## Li₂Sn₅ (No. 127)
PBE+D3(BJ) results
volume: 23.0 A^3/atom
expt.: volume = 23.56 Å³/atom (diffraction)

## CdHgBr₄ (No. 12), ultrathin sheet, 1 layer
PBE+D3(BJ) results
cleavage energy: 0.20 J m-2

## CuPt-ordered InGaSb₂, (11-20) facet, 6.8 Å film
LDA results
electron affinity: 4.54 eV

## Li₃Cd (No. 225), (110) facet, 7.0 Å film
LDA results
surface energy per unit area: 0.87 J m-2

## Co3NiSi8 (P-1), Ga substituting for Si (next to 2 Co and 2 Ni), 1 in 24
LDA results
remark: doubtful: it includes the strain energy of another functional's geometry
substitution energy: 0.49 eV

## MgZnSe₂ (No. 186), (10-10) facet, 10.6 Å film
vdW-DF-cx results
electron affinity: 4.57 eV

## rock-salt LaTe, (001) facet, 9.7 Å film
RPBE results
vacuum work function: 2.67 eV

## ScIn2GaO6 (R3), Si substituting for Ga, 1 in 4
PBEsol results
substitution energy: -0.89 eV

## PdNiSi2 (Pmc21)
PBEsol results
cell parameter a: 3.376 Å
b-axis lattice constant: 5.839 Å
cell length c: 5.346 Å

## MgCl₂ (No. 51)
r²SCAN+D3(BJ) results
volume: 22.3 A^3/atom
expt.: MgCl2 (P-3m1): volume = 22.68 Å³/atom (diffraction)

## CdHgTe₂ (No. 156), neutral Te vacancy (V_Te) (next to 3 Cd and 1 Hg), 36-atom cell, from the pure elements
r2SCAN results
remark: doubtful: it includes the strain energy of another functional's geometry
formation energy E_f: 1.75 eV

## dhcp Co (No. 194), (10-10) facet, 6.5 Å film
PBE results
mean nearest-neighbor separation: 2.440 Å
separation of the film's two opposite outermost atomic planes: 5.539 Å
minimum nearest-neighbour distance: 2.434 Å

## InGaAlP3 (Cm), (010) surface, 7.9 Å film
PBEsol results
surface energy per unit area: 0.82 J m-2

## IrPt₃Si₄ (No. 6), substitutional Ni impurity at the Ir site (Ni_Ir), 1 in 4
PBE results
density of states N(E) averaged over approximately EF ± 0.4 eV: 0.237 states/eV per atom

## CsBrF4 (Immm), neutral Br vacancy (site 1 of 2), 24-atom cell
PBEsol results
remark: doubtful: the moment doesn't fit the electron count, so bands are partly filled on this k-mesh
total magnetic moment per cell: 2.272 μ_B
largest atomic spin magnetic moment: 0.533 μ_B

## Sc₃In₂N₅ (No. 139), (110) facet, 4.6 Å film
PBE results
electron affinity: 3.58 eV

## CrFeBr₆ (No. 146), ultrathin sheet, 1 layer
MACE-MPA-0 (machine-learned potential) results
remark: not the ground state; doubtful: it includes the strain energy of another functional's geometry
ΔHf: -0.76 eV/atom

## Ge2SiC (P-4m2), Sb substituting for Ge, 1 in 16
SevenNet-0 (machine-learned potential) results
remark: doubtful: it relaxed to a cell whose proportions differ from the given one's by over 8%
substitution energy: 0.76 eV

## ZrPtSi₂ (No. 26)
PBE results
remark: doubtful: it includes the strain energy of another functional's geometry
ΔHf: -0.58 eV/atom

## ZrGe₂Si₃N₈ (No. 12)
MACE-MPA-0 (machine-learned potential) results
Voigt–Reuss–Hill shear modulus: 135.6 GPa
Young's modulus (Voigt–Reuss–Hill average): 337.6 GPa
Γ-point frequency of the computational cell's topmost phonon branch: 840.8 cm⁻¹
ν_VRH: 0.245
longitudinal wave speed cL in a polycrystal: 8.862 km s⁻¹
S-wave velocity of the polycrystalline material: 5.150 km s⁻¹

## Al₅P₃Sb₂ (No. 160)
optB88-vdW results
calculated minimum vertical band gap: 0.628 eV

## PtCuAl₄ (No. 97), (100) facet, 9.1 Å film
PBEsol results
vacuum work function: 4.20 eV

## Ta₃W₂Cr₃N₄ (No. 99), substitutional C impurity at the N site (C_N) (next to 5 Ta and 1 W), 25% C
PBE results
density of states N(E) averaged over approximately EF ± 0.4 eV: 0.402 states/eV per atom

## Ga₂NP (No. 160), (11-20) facet, 5.3 Å film
PBEsol results
surface energy per unit area: 0.80 J m-2